First-principles data

SnGa4Se7 (Pc), neutral Sn-on-Se antisite (site 6 of 7), 24-atom cell by DFT (PBEsol) -> mean outward shift of the defect site's first shell of neighbours -0.236 Å, largest shift of a host atom 0.800 Å
GeHfO4 (P63mc, #186) by DFT (PBE) -> formation energy -2.49 eV per atom
cubic indium(III) nitride(110), film thickness 10.6 Å by hybrid DFT (HSE06) -> calculated smallest direct gap 1.137 eV [measured: bulk InN (zincblende, F-43m): band gap 0.61 eV (direct)]
Hf4CN3 (I4/mmm) by WC -> density of states within about 0.4 eV of the Fermi level 0.246 states/eV per atom
MoOSe (P213, #198) by DFT (PBEsol) -> calculated band gap 0.00 eV
Ba2F2ICl (P4mm, #99) by DFT (PBE) (remark: doubtful: it includes the strain energy of another functional's geometry) -> energy of mixing from BaFI and BaFCl in the P4/nmm structure 14.00 meV/atom
Mn2SO3 (Pmc21) by DFT (PBEsol) (remark: doubtful: the gap is so narrow that the bands may be inverted) -> mean electron effective mass 0.48 electron masses
TiTaO4 (P21/c, #14) by LDA+U -> net magnetic moment 0.16 μB per atom
BaCu2As2 (I4/mmm), Al substituting for Cu, 1 in 10 by DFT (PBEsol) -> lattice constant a 4.129 Å, lattice constant c 11.87 Å, mean distance from the doped site to its 4 nearest neighbours 2.494 Å, change in volume per atom 2.013 %
ThFe2CSi (Cmcm, #63) by MACE-MPA-0 (machine-learned potential) -> shear modulus (Hill average) 63.10 GPa, Young's modulus (Hill average) 166.1 GPa, Poisson's ratio (Hill average) 0.316, longitudinal speed of sound in a polycrystal 5.099 km/s, transverse speed of sound in a polycrystal 2.643 km/s, elastic Debye temperature 364.5 K
Y2ScAlN4 (Cm, #8) by DFT (PBE) -> lattice constant a 5.682 Å, lattice constant b 3.281 Å, lattice constant c 10.77 Å, density 5.137 g/cm³, mean distance to the nearest neighbour 2.289 Å, mean distance from Al to its 6 nearest neighbours 2.201 Å
YScAlN3 (P3m1), O substituting for N (next to 3 Sc and 3 Y), 1 in 12 by MACE-MPA-0+D3(BJ) (machine-learned potential) -> substitution energy -3.32 eV
Sb4SeTe5 (Cm), (010) surface, 6.3 Å film by PET-OMat-S (machine-learned potential) -> surface energy 0.26 J/m²
gamma-gallium(II) selenide, two-dimensional crystal, 3-layer slab by PBE0@PBE -> calculated smallest direct gap 2.598 eV [measured: GaSe (R3m): band gap 3.5 eV (film, doped, 1 layer, 77 K, Scanning tunnelling spectroscopy)]
WMoSe2Te2 (P3m1) by PBE+D3(BJ) -> lattice constant a 3.387 Å, lattice constant c 13.20 Å
ZrTiInN (P-6m2, #187), In-site Pb (next to 6 In and 6 Ti), 1-in-8 replacement by DFT (PBE) -> lattice constant a 3.201 Å, lattice constant c 14.58 Å, mean distance from the doped site to its 12 nearest neighbours 3.111 Å, change in volume per atom 0.430 %
AgCoAl (I4mm), (100) surface, 5.8 Å film by DFT (r2SCAN) -> density of states within about 0.2 eV of the Fermi level 0.903 states/eV per atom
Pb2SiGeO8 (Pm, #6) by MACE-MPA-0 (machine-learned potential) -> shear modulus (Hill average) 74.72 GPa, Young's modulus (Hill average) 192.9 GPa, highest zone-centre vibration of the computed cell 731.4 cm⁻¹, energy of mixing from PbSiO4 and PbGeO4 in the Pmn21 structure 1.175 meV/atom, Poisson's ratio (Hill average) 0.291, longitudinal speed of sound in a polycrystal 5.760 km/s
Mg2Cd2Se3Te (Pmm2), neutral O interstitial, 32-atom cell, from the pure elements by revPBE+D3(BJ) (remark: doubtful: it includes the strain energy of another functional's geometry) -> formation energy -1.07 eV
Cu2Al3 (P-3m1, #164), Al-site Ge (11-fold site), (0001)-oriented, in-plane biaxial strain of +1.6%, 1 of 27 sites doped by DFT-LDA -> density of states within about 0.4 eV of the Fermi level 0.296 states/eV per atom
TiSi (Cmmm) by DFT (PBE) -> density of states within about 0.2 eV of the Fermi level 0.541 states/eV per atom, mean Fermi velocity 4.410 10⁵ m/s
K3SO2 (P3, #143) by DFT (PBE) -> mean electron effective mass 0.68 electron masses
chalcopyrite copper indium sulfide(110), film thickness 9.9 Å by hybrid DFT (HSE06) -> calculated band gap 1.61 eV [measured: bulk CuInS2 (chalcopyrite, I-42d): band gap 1.55 eV (direct)]
MgZn4O5(100) (I-4, #82), film thickness 14.4 Å by DFT (PBEsol) -> surface energy 1.76 J/m²
CoAgAl4 (R-3m, #166) by DFT (PBE) -> volume 17.1 Å³ per atom
Pb3Se2Te (C2/m, #12), Pb-site Na (site 2 of 2), 1-in-15 replacement by DFT (PBE) -> calculated widest gap near the Fermi level 0.655 eV, calculated gap between filled and empty levels 0.000 eV
PbSnI4 (R-3m, #166) by PBE+D3(BJ) -> shear modulus (Hill average) 6.71 GPa, Young's modulus (Hill average) 17.31 GPa, elastic constant C11 25.55 GPa, elastic constant C12 9.73 GPa
Co2CSe (Pmn21), (100) surface, 7.0 Å film by AM05 (remark: doubtful: it includes the strain energy of another functional's geometry) -> surface energy 0.84 J/m²
Sn2S3Se (Imm2), (110) surface, 15.7 Å film by LAK -> calculated band gap 1.00 eV
WMoPt2 (Pmm2, #25) by r²SCAN+rVV10 -> density of states within about 0.4 eV of the Fermi level 0.590 states/eV per atom
rocksalt gallium(III) nitride (Fm-3m, #225) by DFT (r2SCAN) -> calculated band gap 1.11 eV [measured: GaN (P63mc): band gap 3.4 eV (bulk)]
Ga6TeSe5, sheet by BLYP -> energy of mixing from GaTe and GaSe as such sheets 5.546 meV/atom